DFT results

TiTaTe4 (titanium tantalum telluride) (P-3m1), uniaxial strain ∥ [11-20]: -4.5%; PBE+D3(BJ); computed band gap E_g 0.00 eV
Sr3Hf2SnO9 (strontium hafnium tin oxide) (P-3m1); HSE06@PBE; computed band gap E_g 6.07 eV
cubic RbBiO3, keeping the CsBiO3 lattice; BLYP; computed band gap E_g 0.00 eV
Al3P2As (Imm2); DFT (PBEsol); computed band gap E_g 1.31 eV
2H-WSe2, -1.2% isotropic strain within the (0001) plane; DFT-LDA; computed band gap E_g 0.84 eV [measured: unstrained WSe2 (2H, P63/mmc): band gap = 1.2 eV]
ordered In0.25Ga0.5Al0.25P (Pm), (010) plane strained biaxially by +1.5%, remaining dimensions unchanged; HSE06@PBE; computed band gap E_g 1.63 eV
Pd5CdAs (palladium cadmium arsenide) (P4/mmm), uniaxial strain ∥ [001]: -2.25%; DFT (PBE); computed band gap E_g 0.00 eV
K2PtC2 (potassium platinum carbide) (P-3m1), +1% isotropic strain within the (0001) plane; GLLB-SC; computed band gap E_g 2.41 eV
In-Tl-Bi compound InTlBi2 (P3m1); DFT (PBE); computed band gap E_g 0.00 eV
α-GeSe; WC; computed band gap E_g 0.56 eV [measured: band gap = 1.2 eV (optical)]
ordered AlP0.5As0.5 (R3m), (0001) plane strained biaxially by +2.4%, remaining dimensions unchanged; WC; computed band gap E_g 1.35 eV
GeZr2O6 (Immm); DFT-LDA; computed band gap E_g 0.59 eV
h-ScN (P63/mmc), started as wurtzite; PBE0; computed band gap E_g 2.20 eV [measured: ScN (Fm-3m): band gap = 0.9 eV]
ZnSnO3 (C2/m); HSE06@PBE; computed band gap E_g 2.33 eV [measured: ZnSnO3 (R-3): band gap = 3.7 eV (powder, optical absorption)]
In2AlAs3 (indium aluminum arsenide) (P3m1); r2SCAN0; computed band gap E_g 1.87 eV
marcasite-type RuAs2 (Pnnm); B3LYP; computed band gap E_g 1.44 eV [measured: band gap = 0.8 eV (powder, 300 K, optical reflectance)]